DFT results

NdTa3S6 (space group R32)
functional: DFT-PBE
formation energy from the elements: -1.37 eV atom⁻¹

hexagonal hafnium tin silicide Hf6SnSi2 (space group P-6, #174), spin-unpolarized
functional: DFT-r2SCAN
formation energy from the elements: -0.63 eV atom⁻¹

hexagonal lanthanum scandium nitride LaScN2 (space group P63/mmc, #194)
functional: DFT-HSE06
formation energy from the elements: -1.56 eV atom⁻¹

trigonal thallium silver selenide TlAg3Se2 (space group P-3m1, #164)
functional: DFT-HSE06
formation energy from the elements: -0.22 eV atom⁻¹
expt.: TlAg3Se2 (phase not stated): formation enthalpy -0.1961 eV/atom (298 K, EMF)

PbAu2S2 (space group P21/c)
functional: r2SCAN+rVV10
formation energy from the elements: -0.29 eV atom⁻¹

tetragonal calcium iridium nitride Ca5Ir2N6 (space group I4/mmm, #139)
functional: DFT-r2SCAN
formation energy from the elements: -0.74 eV atom⁻¹

Ra2BaWO6 (space group Fm-3m)
functional: DFT-HSE06
formation energy from the elements: -2.60 eV atom⁻¹

monoclinic thallium copper manganese fluoride TlCuMnF6 (space group C2/c, #15)
functional: DFT-r2SCAN
formation energy from the elements: -2.33 eV atom⁻¹

Tl3U4O12 (space group Im-3m)
functional: DFT-r2SCAN
formation energy from the elements: -2.85 eV atom⁻¹

tetragonal cesium iron oxide CsFeO2 (space group I-42d, #122)
functional: PBE0
formation energy from the elements: -1.76 eV atom⁻¹

Heusler Co2TiAl (space group Fm-3m)
functional: DFT-PBE
formation energy from the elements: -0.62 eV atom⁻¹
expt.: formation enthalpy -220 kJ/mol, or -0.57 eV/atom (powder, 298 K, high-temperature direct synthesis calorimetry)

PbVOF5 (space group Ima2)
functional: DFT-PBE
formation energy from the elements: -2.56 eV atom⁻¹